Computed values

crystal & space group & case & functional & remark & result & observed \\
\hline
cubic diamond (C) & - & - & PBE0@PBE & - & computed lowest direct band-gap energy E_dir 7.609 eV & smallest direct gap = 7.3 eV (ultraviolet reflectance with Kramers-Kronig analysis) \\
Pt3NiCu8 & No. 47 & - & r²SCAN+rVV10 & - & density of states within about 0.4 eV of the Fermi energy 0.548 states/eV per atom & - \\
InAlB2Sb4 & Cm & -3% biaxial strain in the (001) plane & GGA-PBEsol & - & longest Sb bond length in the first coordination shell 2.672 angstrom; out-of-plane strain normal to (001) 2.724 % & - \\
zinc-blende CuCl & F-43m & - & revTPSS & - & hole eff. mass (directional harmonic avg.) 0.825 mₑ & hole mass = 2 m_e \\
RbPbI2Br & No. 123 & - & PBE+D3 & - & effective mass of electrons 0.14 mₑ & - \\
GaAl2BN4 & Pmm2 & - & rev-vdW-DF2 & - & longest B bond length in the first coordination shell 1.476 angstrom & - \\
SnTiSi2O8 & No. 47 & - & MACE-MPA-0 (machine-learned potential) & without LO-TO splitting & highest Γ-point phonon frequency 866 cm^-1 & - \\
TiWN & P31m & +2.4% biaxial strain in the (0001) plane, other dimensions held & GGA-PBE & - & mean nearest-neighbour (NN) spacing 2.112 angstrom; shortest W–neighbor distance in the first coordination shell 2.097 angstrom; longest W bond length in the first coordination shell 2.141 angstrom & - \\
Co3NiSi8 & R-3m & -1% biaxial strain in the (0001) plane & r²SCAN & - & density of states within about 0.4 eV of the Fermi energy 0.243 states/eV per atom & - \\
CoNi3 & R-3m & - & LDA & - & density of states within about 0.2 eV of the Fermi energy 1.228 states/eV per atom; average vF 2.892 10⁵ m/s; DOS spin polarization near EF -70.87 %; largest local magnetic moment (spin contribution) 1.540 μ_B & CoNi3 (alloy, Fm-3m): ordered moment = 1.9 μB (for Co, neutron diffuse scattering) \\
LiInSn2O6 & No. 25 & - & GGA-PBE & - & effective mass of electrons 0.22 mₑ & - \\
ordered Ge0.25Si0.75O2 & No. 5 & ε_biax = -0.5% in the (001) plane & GGA-PBE & - & hole eff. mass (directional harmonic avg.) 2.401 mₑ; energy relative to the unstrained structure 0.315 meV per atom; ⟨σ∥⟩ (tension positive) -0.270 GPa & - \\
SnGe4S5 & Cm & - & MACE-MPA-0 (machine-learned potential) & - & mean atomic volume 22.2 A^3/atom & - \\
Fe6GeSi & P4/mmm & - & PET-OMat-S (machine-learned potential) & - & mean atomic volume 11.7 A^3/atom & - \\
NbTiN2 & No. 160 & - & GGA-PBE & - & density of states within about 0.2 eV of the Fermi energy 0.551 states/eV per atom; average vF 4.093 10⁵ m/s & - \\
Zr2Nb3C2N3 & No. 160 & ε_biax = -1% in the (11-20) plane & GGA-PBEsol & - & mean atomic volume 11.1 A^3/atom & - \\
MgMnOSe & No. 6 & - & GGA-PBE & - & a-axis lattice constant 6.270 angstrom; length of lattice vector b 3.321 angstrom; c-axis length 6.470 angstrom; ρ 4.699 g/cm^3; mean nearest-neighbour (NN) spacing 2.266 angstrom; lattice parameter β (conventional cell) 113.9 ° & - \\
ordered MoS0.5SeTe0.5 & No. 156 & - & PBE+D3(BJ) & - & computed band gap 0.00 eV & - \\
B2 NiAl & No. 221 & in the RuAl lattice & GGA-PBEsol & - & total magnetic moment per atom 0.00 μB per atom & - \\
zinc blende ZnS & No. 216 & ε_biax = -1.5% in the (001) plane & HSE06@PBE & - & computed lowest direct band-gap energy E_dir 3.417 eV & unstrained ZnS (β, zincblende, F-43m): band gap = 3.84 eV \\
Nb3AsP2 & No. 44 & -1% uniaxial strain parallel to [100] & PET-OMat-S (machine-learned potential) & - & energy relative to the unstrained structure 1.071 meV per atom; applied uniaxial stress (σ > 0 for tension) -2.023 GPa & - \\
CdZn4S5 & I-4m2 & - & GGA-PBEsol & - & effective mass of electrons 0.16 mₑ & - \\
Ba3Nb2SnO9 & No. 123 & - & MACE-MPA-0 (machine-learned potential) & - & bulk elastic modulus 130 GPa & - \\
Zr3VC4 & No. 221 & - & GGA-PBEsol & - & bulk elastic modulus 245 GPa & - \\